Computed values

When NiHgPb4 in I422 is calculated with SevenNet-0 (machine-learned potential) (remark: without LO-TO splitting), the top zone-centre optical mode is 168 cm-1. When Ga₃AuSm in I4̄m2, No. 119 is calculated with MACE-MPA-0 (machine-learned potential) (remark: without LO-TO splitting), the top zone-centre optical mode is 250 cm-1. When hexagonal diamond Si in P63/mmc is calculated with MACE-MPA-0 (machine-learned potential) (remark: without LO-TO splitting), the top zone-centre optical mode is 420 cm-1. Experiment gives it a highest zone-centre phonon of 516 cm⁻¹ (4-layer polytype, powder, Raman at room temperature). We ran DFT-PBEsol on B2 AlPd in Pm$\bar{3}$m, cubic ((110) in-plane biaxial strain of +1%, no out-of-plane cell relaxation) (remark: without LO-TO splitting) and found that its top zone-centre optical mode is 234 cm-1. When Co$_{5}$Rh$_{2}$Ru$_{2}$Ta$_{3}$ in Pmm2, orthorhombic is calculated with MACE-MPA-0 (machine-learned potential) (remark: without LO-TO splitting), the top zone-centre optical mode is 226 cm-1. We ran PET-OMat-S (machine-learned potential) on ScBi2FeO6 in R3 (+1.5% biaxial strain in the (0001) plane) (remark: not the ground state; without LO-TO splitting) and found that its top zone-centre optical mode is 613 cm-1. When InAl$_{2}$N$_{3}$ in I4/mmm, tetragonal is calculated with PET-OMat-S (machine-learned potential) (remark: without LO-TO splitting), the top zone-centre optical mode is 709 cm-1. When CaCdF4 in P4/mmm (on the lattice of CaMgF4) is calculated with DFT-PBE (remark: without LO-TO splitting), the top zone-centre optical mode is 446 cm-1. We ran DFT-PBEsol on Cd2SSe in R-3m (remark: without LO-TO splitting) and found that its top zone-centre optical mode is 218 cm-1. When Nb3TiC3Si in P3m1 is calculated with MACE-MPA-0 (machine-learned potential) (remark: without LO-TO splitting), the top zone-centre optical mode is 641 cm-1. We ran MACE-MPA-0 (machine-learned potential) on ZnHgCd$_{3}$Se$_{5}$ in Cm, monoclinic (remark: without LO-TO splitting) and found that its top zone-centre optical mode is 194 cm-1. When tausonite (strontium titanium trioxide) (uniaxially strained by +1.5% along [111]) is calculated with SevenNet-l3i5 (machine-learned potential) (remark: without LO-TO splitting), the top zone-centre optical mode is 508 cm-1. As measured, unstrained SrTiO3 (cubic perovskite, Pm-3m) has a highest zone-centre phonon of 546.1 cm⁻¹ (single crystal, 300 K, FTIR reflectivity). We ran vdW-DF2 on zinc germanium dinitride (ZnGeN$_{2}$) in R$\bar{3}$m, rhombohedral (remark: without LO-TO splitting) and found that its top zone-centre optical mode is 547 cm-1. Measurements on ZnGeN2 (Pna21) find a highest zone-centre phonon of 785.9 cm⁻¹ (single crystal, polarized micro-Raman). When Tl$_{2}$ClBr in P4/mmm, tetragonal is calculated with DFT (LDA) (remark: without LO-TO splitting), the top zone-centre optical mode is 146 cm-1. When GeSi$_{3}$O$_{8}$ in C2/m, monoclinic is calculated with rigid-ion Morse (force field) (remark: without LO-TO splitting), the top zone-centre optical mode is 1021 cm-1. When Zr$_{2}$ZnMgO$_{6}$ in Cm, monoclinic is calculated with MACE-MPA-0 (machine-learned potential) (remark: without LO-TO splitting), the top zone-centre optical mode is 634 cm-1. We ran MACE-MPA-0 (machine-learned potential) on MgCdSe$_{2}$ in P3m1, trigonal (remark: without LO-TO splitting) and found that its top zone-centre optical mode is 251 cm-1. When PbSi7C8 in R3m is calculated with PET-OMAD-S (machine-learned potential) (remark: without LO-TO splitting), the top zone-centre optical mode is 892 cm-1. When AuHf$_{2}$ in I4/mmm, tetragonal ((001) biaxial strain, ε = +1.5%) is calculated with PET-OMat-S (machine-learned potential) (remark: without LO-TO splitting), the top zone-centre optical mode is 160 cm-1. When perovskite potassium trifluoronickelate in Pm$\bar{3}$m, cubic ((001) biaxial strain, ε = -0.8%) is calculated with DFT-PBEsol (remark: doubtful; without LO-TO splitting), the top zone-centre optical mode is 490 cm-1. As measured, unstrained KNiF3 (Pm-3m) has a highest zone-centre phonon of 447.5 cm⁻¹ (infrared reflectivity fit). We ran DFT-PBEsol on hexagonal lanthanum sesquioxide (under 9 GPa) (remark: without LO-TO splitting) and found that its top zone-centre optical mode is 463 cm-1. When La2O3 (P-3m1) at ambient pressure is measured, the highest zone-centre phonon is 408 cm⁻¹ (single crystal, Raman spectroscopy). We ran DFT-PBE on TiZr$_{2}$SiO$_{8}$ in Cmm2, orthorhombic (remark: without LO-TO splitting) and found that its top zone-centre optical mode is 789 cm-1. We ran PBE+D3 on SrLi$_{4}$Se$_{2}$I$_{2}$ in P4/mmm, tetragonal (remark: without LO-TO splitting) and found that its top zone-centre optical mode is 420 cm-1. When L12 lanthanum tristannide in Pm$\bar{3}$m, cubic (uniaxially strained by +0.75% along [001]) is calculated with DFT (r2SCAN) (remark: without LO-TO splitting), the top zone-centre optical mode is 141 cm-1.